Computed values

r2SCAN+U gives Ti8Ga7AsF48 (P-1) a bulk modulus of 29 GPa.
r2SCAN meta-GGA predicts that Be2CaGe2 (P4/nmm) has a volume of 16 Å³/atom. Measurements on Be2CaGe2 (P4/nmm) find a volume of 16.03 Å³/atom (diffraction).